Calculated properties

Calculations on CaPbO3 (Pm-3m) with DFT-PBEsol (remark: doubtful) yield a DOS near E$_F$ (about ±0.2 eV) of 0.104 states/eV per atom.
With DFT-PBEsol, we obtain for cubic Ag$_3$V (Pm$\bar{3}$m) (-1% uniaxial deformation along [111]) a DOS near E$_F$ (about ±0.2 eV) of 0.710 states/eV per atom, an average Fermi velocity of 3.329 10⁵ m/s, a spin polarisation in the vicinity of the Fermi level of 39.05 % and a maximum atom-resolved spin moment of 2.979 μB.
Calculations on TiNbMoN3 (Imm2) with DFT-PBE yield a DOS near E$_F$ (about ±0.2 eV) of 0.504 states/eV per atom.
With LDA (VWN), we obtain for Pt (Im-3m) (remark: doubtful) a DOS near E$_F$ (about ±0.2 eV) of 1.001 states/eV per atom.
Calculations on KSnS2 (R-3m) (+2% uniaxial strain along [0001]) with DFT-PBE yield a DOS near E$_F$ (about ±0.2 eV) of 0.734 states/eV per atom, an average Fermi velocity of 2.488 10⁵ m/s, a total energy per atom referenced to zero strain of 1.615 meV atom⁻¹ and an axial stress under uniaxial loading (tensile positive) of 1.005 GPa.
With WC, we obtain for ZrCu3O4 (P2/m) (at 1.5 GPa) a DOS near E$_F$ (about ±0.2 eV) of 0.448 states/eV per atom, a spin polarisation in the vicinity of the Fermi level of -54.80 % and a maximum atom-resolved spin moment of 0.455 μB.
Calculations on tetragonal NiCo$_3$Fe$_4$ (P4/mmm) with SCAN yield a DOS near E$_F$ (about ±0.2 eV) of 0.781 states/eV per atom, a spin polarisation in the vicinity of the Fermi level of -65.62 % and a maximum atom-resolved spin moment of 3.047 μB.
Calculations on ScNiO3 (P4mm) (at 3 GPa) with TPSS yield a DOS near E$_F$ (about ±0.2 eV) of 0.279 states/eV per atom.
With DFT-PBEsol, we obtain for tetragonal Zr$_2$NTe (P4/mmm) a DOS near E$_F$ (about ±0.2 eV) of 0.761 states/eV per atom and an average Fermi velocity of 5.770 10⁵ m/s.
With revPBE, we obtain for a nanosheet of TiZrAs$_2$Br$_2$ (remark: doubtful) a DOS near E$_F$ (about ±0.2 eV) of 0.384 states/eV per atom.
With DFT-PBEsol, we obtain for cubic OsMnTi$_2$ (Fm$\bar{3}$m) (at 6 gigapascals) a DOS near E$_F$ (about ±0.2 eV) of 0.668 states/eV per atom, an average Fermi velocity of 4.319 10⁵ m/s, a spin polarisation in the vicinity of the Fermi level of -20.03 % and a maximum atom-resolved spin moment of 0.601 μB.
As measured, MnCuAs (Pnma) has an ordered moment of 4.3 μB (for Mn, give or take 0.2, at 6 K, by neutron diffraction, on a single crystal of Cu₀.₉₈Mn₀.₉₆As). Calculations on orthorhombic MnCuAs (Pmm2) ((001) plane strained biaxially by +1%) with DFT (r2SCAN) yield a DOS near E$_F$ (about ±0.2 eV) of 0.428 states/eV per atom, a spin polarisation in the vicinity of the Fermi level of -10.19 % and a maximum atom-resolved spin moment of 3.688 μB.
With DFT-PBE, we obtain for tetragonal InSc$_2$BiN$_4$ (P4/mmm) a DOS near E$_F$ (about ±0.2 eV) of 0.124 states/eV per atom, a G$_{VRH}$ of 94.64 GPa, a modulus of elasticity (Hill average) of 235.9 GPa, a C11 of 286.6 GPa, a C12 of 92.08 GPa and a C13 of 92.86 GPa.
With LAK, we obtain for trigonal RuCuAg (P3m1) a DOS near E$_F$ (about ±0.2 eV) of 0.788 states/eV per atom and an average Fermi velocity of 4.150 10⁵ m/s.
Calculations on orthorhombic IrNi$_5$MoW (Amm2) (at the lattice parameters of WMoRu$_5$Ir) with DFT-PBEsol yield a DOS near E$_F$ (about ±0.2 eV) of 1.022 states/eV per atom.
Calculations on monoclinic NiSbTe$_4$ (P2/m) with PBE+D3(BJ) yield a DOS near E$_F$ (about ±0.2 eV) of 0.596 states/eV per atom, a G$_{VRH}$ of 20.38 GPa and a modulus of elasticity (Hill average) of 54.74 GPa.